DFT results

Task: estimate the DFT-PBEsol result for tetragonal lead diselenide (I4/mcm) (+1.5% equibiaxial strain in (001)) (remark: without LO-TO splitting).
Answer: highest zone-center phonon frequency 256 cm⁻¹

Q: What does PET-MAD-S 1.6 (machine-learned potential) give for orthorhombic As1 Nb1 P2 Ta2 (Amm2) (remark: without LO-TO splitting)?
A: The highest zone-center phonon frequency is 375 cm⁻¹.

Q: What does DFT-r2SCAN give for tetragonal La1 Ni1 Pd1 Ti2 (I4mm) (remark: without LO-TO splitting)?
A: The highest zone-center phonon frequency is 253 cm⁻¹.

Task: estimate the DFT-PBEsol result for RbCoSe2 (I-4m2) (remark: without LO-TO splitting).
Answer: highest zone-center phonon frequency 315 cm⁻¹

Q: What does DFT-r2SCAN give for tetragonal Lu1 P2 Ru2 (I4/mmm) (remark: without LO-TO splitting)?
A: The highest zone-center phonon frequency is 463 cm⁻¹.

Task: estimate the DFT-PBEsol result for CdSnPSb (I212121) (remark: without LO-TO splitting).
Answer: highest zone-center phonon frequency 299 cm⁻¹

Q: What does DFT-HSE06 give for tetragonal Br5 Cs2 Mo1 O1 (I4mm) (remark: without LO-TO splitting)?
A: The highest zone-center phonon frequency is 1022 cm⁻¹.

Q: What does DFT-r2SCAN give for monoclinic F6 Li1 V1 (C2/m) (ε_[001] = +1.2%, uniaxial) (remark: without LO-TO splitting)?
A: The highest zone-center phonon frequency is 688 cm⁻¹.

Task: estimate the DFT-r2SCAN result for triclinic Ga2 S1 Se1 Te2 Zn1 (P1) (remark: without LO-TO splitting).
Answer: highest zone-center phonon frequency 319 cm⁻¹

Q: What does DFT-PBEsol give for Zn6HgS6Se (R3m) (remark: without LO-TO splitting)?
A: The highest zone-center phonon frequency is 335 cm⁻¹.

Task: estimate the PET-OMat-S (machine-learned potential) result for tetragonal Mn1 V3 (P4/mmm) (remark: without LO-TO splitting).
Answer: highest zone-center phonon frequency 318 cm⁻¹

Q: What does PET-MAD-S 1.6 (machine-learned potential) give for orthorhombic Ca1 Fr2 Te2 (Ibam) (remark: without LO-TO splitting)?
A: The highest zone-center phonon frequency is 234 cm⁻¹.

Q: What does MACE-MPA-0 (machine-learned potential) give for orthorhombic Cu1 Ni1 Ru1 Ta1 (Pmmm) (remark: without LO-TO splitting)?
A: The highest zone-center phonon frequency is 238 cm⁻¹.

In the lab, CsBr (Pm-3m) shows a highest zone-centre phonon of 76.39 cm⁻¹ (measured phonon dispersion).
Q: What does DFT-PBEsol give for hexagonal cesium bromide (P63/mmc) (remark: without LO-TO splitting)?
A: The highest zone-center phonon frequency is 85 cm⁻¹.

Task: estimate the DFT-r2SCAN result for GaTeS (Cmcm) (at 4.5 GPa) (remark: without LO-TO splitting).
Answer: highest zone-center phonon frequency 295 cm⁻¹

Task: estimate the DFT-r2SCAN result for orthorhombic hafnium germanate (Cmmm) (remark: without LO-TO splitting).
Answer: highest zone-center phonon frequency 826 cm⁻¹

Q: What does DFT-r2SCAN give for trigonal As1 Cu1 S1 (P-3m1) (same cell size and shape as CuAsSe) (remark: without LO-TO splitting)?
A: The highest zone-center phonon frequency is 333 cm⁻¹.

Q: What does MACE-MPA-0 (machine-learned potential) give for tetragonal Al2 Ru5 Ta2 Ti1 (P4/mmm) (remark: without LO-TO splitting)?
A: The highest zone-center phonon frequency is 352 cm⁻¹.

Task: estimate the DFT-r2SCAN result for monoclinic Ba1 S1 Se2 (Cc) (remark: doubtful: it relaxed to a cell whose proportions differ from the given one's by over 8%; without LO-TO splitting).
Answer: highest zone-center phonon frequency 349 cm⁻¹

Q: What does SevenNet-l3i5 (machine-learned potential) give for tetragonal Cd5 O1 S4 (I-4m2) (remark: without LO-TO splitting)?
A: The highest zone-center phonon frequency is 328 cm⁻¹.

Task: estimate the r2SCAN+D3(BJ) result for monoclinic F2 H4 P2 Sn1 (C2/m) (remark: without LO-TO splitting).
Answer: highest zone-center phonon frequency 2489 cm⁻¹

Q: What does DFT-HSE06 give for monoclinic ordered In0.75Ga0.25P0.5Sb0.5 (C2/m) (same cell size and shape as In3GaAs2Sb2) (remark: without LO-TO splitting)?
A: The highest zone-center phonon frequency is 208 cm⁻¹.

Q: What does r2SCAN+D3(BJ) give for rhombohedral Ga5 N4 (R-3m) (remark: without LO-TO splitting)?
A: The highest zone-center phonon frequency is 652 cm⁻¹.

Task: estimate the DFT-HSE06 result for BaAg2SnS2Se2 (C2) (-2% biaxial strain in the (001) plane) (remark: without LO-TO splitting).
Answer: highest zone-center phonon frequency 346 cm⁻¹

Q: What does DFT-PBEsol give for orthorhombic ordered HgS0.5Te0.5 (Pmn21) (under 1.5 GPa) (remark: without LO-TO splitting)?
A: The highest zone-center phonon frequency is 262 cm⁻¹.

Measurements on In3 P2 Sb1 (alloy, F-43m) find a highest zone-centre phonon of 295 cm⁻¹ (film, room-temperature Raman scattering).
Task: estimate the DFT-r2SCAN result for orthorhombic In3 P2 Sb1 (Imm2) (remark: without LO-TO splitting).
Answer: highest zone-center phonon frequency 319 cm⁻¹

Q: What does DFT-PBEsol give for tetragonal Au6 Cd1 Pd1 (I4/mmm) (under 4 GPa) (remark: without LO-TO splitting)?
A: The highest zone-center phonon frequency is 174 cm⁻¹.

Q: What does DFT-PBEsol give for trigonal C6 Si2 V1 W3 (P3m1) (under 10 GPa) (remark: without LO-TO splitting)?
A: The highest zone-center phonon frequency is 817 cm⁻¹.

Task: estimate the PET-OMAD-S+D3(BJ) (machine-learned potential) result for Mg2Al2Te4Se (P-3m1) (+1% uniaxial strain along [1-100]) (remark: without LO-TO splitting).
Answer: highest zone-center phonon frequency 416 cm⁻¹

Task: estimate the DFT-PBEsol result for tetragonal Al2 Hf1 Mn3 (P4/mmm) (shear strain of +1.8% between the [100] and [001] directions) (remark: doubtful: it relaxed to a cell whose proportions differ from the given one's by over 8%; without LO-TO splitting).
Answer: highest zone-center phonon frequency 324 cm⁻¹

Task: estimate the EAM (force field) result for orthorhombic Cu2 Pt1 Ti1 (Cmmm) (remark: doubtful: it relaxed to a cell whose proportions differ from the given one's by over 8%; without LO-TO splitting).
Answer: highest zone-center phonon frequency 322 cm⁻¹

Task: estimate the DFT-HSE06 result for orthorhombic C1 Cr3 (Immm) (remark: without LO-TO splitting).
Answer: highest zone-center phonon frequency 738 cm⁻¹